TiNi2Al5 (I4/mmm) was studied in HSE06, where its calculated band gap equals 0.00 eV.
A (111) film of YbPb3 (about 8 Å thick, with Sn for the outermost Pb) was studied in HISS, where its calculated band gap equals 0.00 eV.
A (11-20)-oriented surface of rhombohedral Mg4Ag3Ge (R-3m) (7.0 Å slab) was studied in HSE06, where its calculated band gap equals 0.00 eV.
Within HSE06, a (100)-oriented surface of tetragonal KAg2PSe4 (I-42m) (3.4 Å slab) is found to have a calculated band gap of 2.83 eV.
SnPb2Mg2Se2Te3 (Imm2) was studied in HSE06, where its calculated band gap equals 1.03 eV.
Within HSEsol+SOC, the (100) surface of Y2ZrP3 (I4/mmm) (9.7 Å film) is found to have a calculated band gap of 0.00 eV.
Within r2SCAN, the (110) surface of Pb3Sn2SeTe4 (I4/mmm) (9.5 Å film) is found to have a calculated band gap of 0.65 eV.
Within HSE06, a (100)-oriented surface of orthorhombic V5Ir (Cmmm) (8.5 Å slab) is found to have a calculated band gap of 0.00 eV.
Within HSE06+D3(BJ), a sheet of Zr2SeTe3 (Pm) (2 layers) is found to have a calculated band gap of 0.00 eV.
A 2D slab of monoclinic Zr2TaSe6 (C2/m) (N = 2 layers) was studied in mBEEF, where its calculated band gap equals 0.00 eV.
A (110)-oriented surface of tetragonal Hf4TiZn5 (P4/mmm) (9.1 Å slab) was studied in HSE06, where its calculated band gap equals 0.00 eV.
Within PBEsol, monoclinic Ba2ZnCdO2S2 (Cm) is found to have a calculated band gap of 2.03 eV.
A (110)-oriented surface of tetragonal Mg3Sc4Ru (P4/mmm) (6.8 Å slab) was studied in HSE06, where its calculated band gap equals 0.00 eV.
Within HSE06, monoclinic K5AuCl4 (C2/m) is found to have a calculated band gap of 3.94 eV.
Within PBEsol, a (110)-oriented surface of tetragonal MgHfIr2 (P4/mmm) (9.1 Å slab) is found to have a calculated band gap of 0.00 eV.
Experiment gives bulk TiTe2 (P-3m1) a band gap of 0 eV (metallic, no gap). Within HSE06+D3(BJ), a 2D slab of hexagonal TiTe2 (P63mc) (thickness 1 layer) is found to have a calculated band gap of 0.00 eV.
Within PBEsol, a (0001)-oriented surface of hexagonal ZrPt3 (6.9 Å slab) is found to have a calculated band gap of 0.00 eV.
Within r2SCAN, a (11-20)-oriented surface of trigonal Y3C2 (P-3m1) (7.2 Å slab) is found to have a calculated band gap of 0.19 eV.
Y3Sc5C2N2S4 (Cm) was studied in HISS, where its calculated band gap equals 0.00 eV.
InGa4P2Sb3 (R3m) was studied in SG4, where its calculated band gap equals 0.00 eV.
A (100)-oriented surface of tetragonal In3Al2AsSb4 (I-4m2) (8.9 Å slab) was studied in HSE06, where its calculated band gap equals 1.07 eV.
monoclinic ZnInGaSnN4 (Pm) was studied in HSE06, where its calculated band gap equals 0.66 eV.
Within r2SCAN, the (101) surface of Au2Sn (I4/mmm) (17.0 Å film) is found to have a calculated band gap of 0.00 eV.
cubic K2NaRhF6 (Fm-3m) was studied in HSE06, where its calculated band gap equals 4.57 eV.